Calculated properties

According to mBEEF, Cs2BaZn2Se4 [C2/m] has a volume per atom of 34.5 Å3/atom. According to r2SCAN+SOC, Na2HgSiS2Se2 [Fmm2] has a volume per atom of 26.2 Å3/atom. At the r2SCAN+rVV10 level, Pb3SnSe3Te [R3m] (biaxial ε_∥ = -3%, (0001) plane) shows a volume per atom of 28.8 Å3/atom. According to DFT-PBEsol, MgCdSe2 [Cm] has a volume per atom of 27.1 Å3/atom. According to MS2, NaLi2Au3C6 [R32] has a volume per atom of 17.4 Å3/atom. According to hybrid DFT (HSE06), La2NiPtZn [Cm] has a volume per atom of 21.8 Å3/atom. According to DFT (r2SCAN), Zr2Ru3Sn [P-3m1] has a volume per atom of 16.9 Å3/atom. At the vdW-DF-C09 level, KLiCu2Br4 [I222] shows a volume per atom of 25.4 Å3/atom. According to AM05, Cu4Al3GaGe4 [I4mm] has a volume per atom of 15.5 Å3/atom. According to hybrid DFT (HSE06), Sc2PBi [P63/mmc] (biaxial ε_∥ = +1.5%, (11-20) plane) has a volume per atom of 22.9 Å3/atom. According to DFT (r2SCAN), InBN2 [P-4m2] (-1.5% uniaxial strain along [001]) has a volume per atom of 10.0 Å3/atom. Experimentally, ZnS (R3m) has a volume of 19.85 Å³/atom (15-layer polytype, diffraction). At the r2SCAN+D4 level, 15R-ZnS [R3m] shows a volume per atom of 19.4 Å3/atom. According to DFT-PBEsol, ruthenium monosilicide [P4/nmm] has a volume per atom of 13.0 Å3/atom. At the DFT-PBEsol level, RbTlI2 [R3m] shows a volume per atom of 44.6 Å3/atom. In the lab, BaSnO3 (Pm-3m) shows a volume of 13.87 Å³/atom (diffraction). According to rVV10, barium tin oxide [C2/m] has a volume per atom of 17.2 Å3/atom. At the DFT-PBEsol level, Ag5Sn [C2] (biaxial ε_∥ = -1%, (100) plane) shows a volume per atom of 17.5 Å3/atom. Experiment gives WSe2 (P63/mmc) a volume of 20.15 Å³/atom (diffraction). According to PET-OMat-S (machine-learned potential), tungsten(IV) selenide [P42/mnm] has a volume per atom of 21.9 Å3/atom. According to PET-OMat-S (machine-learned potential), Sc2HfN3 [P-3m1] has a volume per atom of 11.6 Å3/atom. According to hybrid DFT (HSE06), Cs2InScS4 [P-3m1] has a volume per atom of 26.3 Å3/atom. According to DFT (LDA), strontium monotelluride [P63/mmc] (under 1.5 GPa) has a volume per atom of 34.1 Å3/atom. At the MS-B86bl level, BaYAu2 [P4/mmm] shows a volume per atom of 27.2 Å3/atom. According to DFT (LDA), ZrSHCl [R3m] ([1-100] axis strained uniaxially by +1.2%) has a volume per atom of 15.9 Å3/atom. At the TPSS level, LaPtP [P-6m2] shows a volume per atom of 21.1 Å3/atom. According to hybrid DFT (HSE06), Ba2CdB2O6 [C2/m] has a volume per atom of 13.7 Å3/atom.